Crystal & Symmetry & System & Theory & Remark & Volume [Å³/atom] & measured \\
\hline
BaS3 & Aea2 & - & PBEsol+D3(BJ) & - & 25.9 & BaS3 (P21212): volume = 24.16 Å³/atom (diffraction) \\
OsRuFe2P8 & C2/m & -1% uniaxial strain along [001] & hybrid DFT (HSE06) & - & 13.3 & - \\
rubidium hexafluorotantalate(V) & Fm$\bar{3}$m & - & TM & - & 25.8 & - \\
Mg$_{5}$CdS$_{3}$Se$_{3}$ & Pmm2 & - & hybrid DFT (HSE06) & - & 19.5 & - \\
Li$_{3}$TaSe$_{4}$ & P$\bar{4}$3m & - & DFT (PBEsol) & - & 29.9 & - \\
CuAsS & P$\bar{3}$m1 & -1.6% biaxial strain in the (10-10) plane & MACE-MPA-0 (machine-learned potential) & - & 19.6 & unstrained CuAsS (Pnma): volume = 19.37 Å³/atom (diffraction) \\
LiScSe$_{2}$ & R$\bar{3}$m & - & DFT (r2SCAN) & - & 20.6 & - \\
CsNaMg$_{2}$As$_{2}$ & P4mm & - & DFT (r2SCAN) & - & 29.1 & - \\
Y$_{4}$Au$_{3}$Li & P4/mmm & - & hybrid DFT (HSE06) & - & 23.8 & - \\
Rb$_{2}$Sc$_{2}$F$_{4}$Br$_{3}$Cl & I4mm & -4.5% biaxial strain in the (001) plane & DFT (PBEsol) & - & 22.7 & - \\
Nb2AgCl12 & P-1 & - & rVV10 & - & 25.2 & - \\
Al2GaAs3 & R3 & - & PET-OMAD-S (machine-learned potential) & - & 22.9 & - \\
HgZn$_{3}$Te$_{3}$S & Cm & - & DFT (r2SCAN) & - & 27.8 & - \\
Cs2TlVSe4 & I-42m & -2.25% uniaxial strain along [110] & hybrid DFT (HSE06) & - & 36.7 & - \\
Pb2SnSTe2 & P3m1 & - & DFT (LDA) & - & 28.8 & - \\
Zr$_{2}$SiGeO$_{8}$ & I$\bar{4}$m2 & - & DFT (LDA) & - & 11.1 & - \\
HfTaNbC$_{2}$ & C2 & - & r²SCAN+SOC & - & 13.8 & - \\
ScZrRuCo & F$\bar{4}$3m & - & MS-B86bl & doubtful: a missing or small moment may come from starting with too little spin, or none & 16.3 & - \\
ordered Zn$_{0.5}$Hg$_{0.5}$Se & Cm & - & DFT (PBEsol) & - & 25.4 & - \\
copper & - & +0.5% biaxial strain in the (110) plane & PET-OMat-S (machine-learned potential) & - & 11.8 & unstrained Cu (Fm-3m): volume = 11.60 Å³/atom (diffraction) \\
LiCuGa2Se4 & I-42m & - & DFT (r2SCAN) & - & 22.3 & - \\
BaPb$_{2}$O$_{3}$ & Immm & - & AM05 & - & 18.9 & - \\
TaW$_{2}$Ti & Imm2 & - & hybrid DFT (HSE06) & - & 16.4 & - \\
MgAg$_{2}$SnS$_{4}$ & P$\bar{4}$2m & - & r²SCAN0 & - & 23.7 & - \\